HSE06 gives monoclinic Er$_2$MoO$_6$ in #13 (temperature: 300) a BTE-predicted c-direction phonon thermal conductivity κ$_{ph}$ at room temperature in HSE06 of 3.63 W/m·K. HSE06 gives Pd2TiO6 in P21/m (temperature: 300) a BTE-predicted c-direction phonon thermal conductivity κ$_{ph}$ at room temperature in HSE06 of 8.96 W/m·K. HSE06 predicts that cubic LaNiBi in #216 (temperature: 300) has a BTE-predicted c-direction phonon thermal conductivity κ$_{ph}$ at room temperature in HSE06 of 4.56 W/m·K. HSE06 predicts that orthorhombic Hf$_2$ZrN$_4$ in #63 (temperature: 300) has a BTE-predicted c-direction phonon thermal conductivity κ$_{ph}$ at room temperature in HSE06 of 7.79 W/m·K. HSE06 predicts that half-Heusler ScRhTe (temperature: 300) has a BTE-predicted c-direction phonon thermal conductivity κ$_{ph}$ at room temperature in HSE06 of 14.68 W/m·K and an increase in lattice thermal conductivity on isotopic purification at room temperature (HSE06) of 2.1 %. HSE06 gives triclinic Fe$_3$Al$_2$Si$_3$ in #2 (temperature: 300) a BTE-predicted c-direction phonon thermal conductivity κ$_{ph}$ at room temperature in HSE06 of 13.49 W/m·K. HSE06 predicts that trigonal Ge$_3$TeSe$_2$ in #156 (temperature: 300) has a BTE-predicted c-direction phonon thermal conductivity κ$_{ph}$ at room temperature in HSE06 of 1.12 W/m·K. HSE06 gives orthorhombic MgTe$_2$ in #58 (temperature: 300) a BTE-predicted c-direction phonon thermal conductivity κ$_{ph}$ at room temperature in HSE06 of 5.02 W/m·K. HSE06 gives rhombohedral In$_6$WO$_{12}$ in #148 (temperature: 300) a BTE-predicted c-direction phonon thermal conductivity κ$_{ph}$ at room temperature in HSE06 of 3.46 W/m·K. HSE06 gives rhombohedral Mg$_2$TiGeO$_6$ in #146 (temperature: 300) a BTE-predicted c-direction phonon thermal conductivity κ$_{ph}$ at room temperature in HSE06 of 9.52 W/m·K. HSE06 predicts that Ba2LaGaO5 in P21/c (temperature: 300) has a BTE-predicted c-direction phonon thermal conductivity κ$_{ph}$ at room temperature in HSE06 of 1.30 W/m·K. HSE06 gives BaLaY3Si3O13 in P63 (temperature: 300) a BTE-predicted c-direction phonon thermal conductivity κ$_{ph}$ at room temperature in HSE06 of 1.47 W/m·K. HSE06 predicts that rhombohedral Cs$_6$MgTl$_6$Ge$_6$ in #148 (temperature: 300) has a BTE-predicted c-direction phonon thermal conductivity κ$_{ph}$ at room temperature in HSE06 of 0.21 W/m·K. HSE06 predicts that tetragonal Ga$_2$SiS in #122 (temperature: 300) has a BTE-predicted c-direction phonon thermal conductivity κ$_{ph}$ at room temperature in HSE06 of 12.98 W/m·K. HSE06 gives Ge9Si in I-4 (temperature: 300) a BTE-predicted c-direction phonon thermal conductivity κ$_{ph}$ at room temperature in HSE06 of 42.88 W/m·K. In the lab, NbCoSn (F-43m) shows a thermal conductivity of 9.8 W/(m K) (polycrystal, 323 K, less the electrons' part, laser flash). HSE06 gives cubic NbCoSn in #216 (temperature: 300) a BTE-predicted c-direction phonon thermal conductivity κ$_{ph}$ at room temperature in HSE06 of 23.90 W/m·K.